At the r2SCAN+rVV10 level, cubic H3Sc shows a density of 3.00 g/cm^3, a decomposition energy ΔE_d (compound minus competing phases) of 109 meV/atom, an atomization energy per atom of 3.33 eV atom⁻¹ and a density of states at the Fermi energy of 0.19 per eV per atom.
At the r2SCAN level, orthorhombic GeZr (No. 62) shows an atomic volume of 19 Å³ per atom.
At the r2SCAN level, cubic AlPt3 (No. 225) shows a formation energy of -0.5 eV atom⁻¹. In experiments on AlPt3 (P4/mbm), the formation enthalpy is -280 kJ/mol (quoted from the de Boer 1988 and Pretorius 1991 compilations).
At the r2SCAN level, orthorhombic Na3OS3V (No. 36) shows a net magnetization of 0.0 μB per atom.
According to r2SCAN, the (0001) surface of CaAu12Pb3Bi2 (P3m1) has a specific surface energy of 0.6 J m-2.
At the r2SCAN level, the hexagonal AuSiTh(11-22) surface (No. 187) shows a specific surface energy of 1.4 J m-2.
According to HSE06, orthorhombic BiCdClO2 (No. 63) has a theoretical minimum vertical gap between the valence and conduction bands of 3.05 eV.
At the the study of a defect (r2SCAN, against HSE06's band edges) level, H_i in rhombohedral O12Sc6Te (No. 148) shows a mid-gap defect formation energy in the most favourable chemical-potential limit of 0.82 eV.
At the r2SCAN+rVV10 level, hexagonal ordered Cs0.5K0.5Cu2Si (No. 194) shows a net magnetization of 0.0 μB per atom.
According to r2SCAN, monoclinic ordered Hf0.5Zr0.5Sb (No. 4) has a density of 9.49 g/cm^3, a decomposition energy ΔE_d (compound minus competing phases) of 11 meV/atom, an atomization energy per atom of 4.99 eV atom⁻¹ and a density of states at the Fermi energy of 0.41 per eV per atom.
At the r2SCAN level, Y2Th2Ni8H (P-4m2) (no spin) shows a formation energy of -0.3 eV atom⁻¹.
According to r2SCAN+rVV10, tetragonal Ge2H3La2Ti2 (No. 139) has a formation energy of -0.8 eV atom⁻¹.
At the r2SCAN level, the tetragonal Ac2AsRhSi(001) surface (No. 129) shows a specific surface energy of 0.5 J m-2.
At the r2SCAN level, K5AlS4 (I222) shows a net magnetization of 0.0 μB per atom.
According to r2SCAN, the rhombohedral Be2IrSr(10-17) surface (No. 166) has a specific surface energy of 1.1 J m-2.
At the r2SCAN+rVV10 level, the (110) surface of PtGe2 (Pnnm) shows a specific surface energy of 1.2 J m-2.
At the r2SCAN level, orthorhombic AlO4Sb (No. 65) shows a density of 5.77 g/cm^3, a decomposition energy ΔE_d (compound minus competing phases) of 7 meV/atom and an atomization energy per atom of 5.22 eV atom⁻¹.
At the r2SCAN+rVV10 level, triclinic F8O16Sb2Te5 (No. 2) shows a net magnetization of 0.0 μB per atom.
At the PBE level, BaIr2Ga2 (I4/mmm) shows a net magnetization of 0.0 μB per atom.
At the HSE (33% exact exchange) level, Tl-doped SnSe (10^19.68 cm⁻³) grown at 600 °C with an anion share of 1 shows an acceptor level E_A of 0.00324 eV.
According to a hydrogen-like model (on r2SCAN+rVV10's band mass), interstitial H in Li11Ta3O12F2 (C2/m) (remark: a hydrogen-like estimate) has an E_C − E_D of interstitial hydrogen (HSE06) of 0.02 eV and a deepest defect level from the nearest band edge (HSE06) of 0.02 eV.
According to r2SCAN, the (100) surface of SrYNi4 (F-43m) has a WF of 2.9 eV.
At the PBE level, rhombohedral La2Os3Tc9Th4 (No. 166) shows an atomic volume of 19 Å³ per atom.
According to VASP (PBEsol with hybrid band edges), GaSb, doped with 10^19 cm⁻³ Si, grown at 700 °C with anion share 0 (remark: in holes, at the solubility limit) has a log10 of the maximum achievable doping in cm⁻³ of 19.96.
At the r2SCAN level, BiHg2Hf4N3 (P-6m2) shows a density of 13.66 g/cm^3, a decomposition energy ΔE_d (compound minus competing phases) of 142 meV/atom, an atomization energy per atom of 5.36 eV atom⁻¹ and a density of states at the Fermi energy of 0.34 per eV per atom.
At the DFT code (r2SCAN) level, Ge, doped with 10^20.4 cm⁻³ Ga, grown at 900 °C (remark: an upper limit) shows a log10 of the compensating charge concentration in cm⁻³ of 12.
At the r2SCAN level, monoclinic N4Zr3 (No. 11) shows a formation energy of -1.7 eV atom⁻¹.
According to HSE06+D3, orthorhombic BiLi2Rb4Sb (No. 51) has a theoretical band gap E_g of 1.0 eV.
At the r2SCAN level, GaAs: GaAs with 2 N and 1 O added, and 1 As removed, in charge state +1, structure ba652e shows an E − E_initial of -1.39 eV.
At the HSE06 level, proustite (Ag3AsS3) shows a theoretical band gap E_g of 1.8 eV. Measurements on it find a band gap of 2.0 eV (approximate).
According to r2SCAN, orthorhombic O3PdSr2 (No. 71) has a formation energy of -2.3 eV atom⁻¹.
According to r2SCAN, rhombohedral AsOYZn (No. 166) has a formation energy of -2.0 eV atom⁻¹.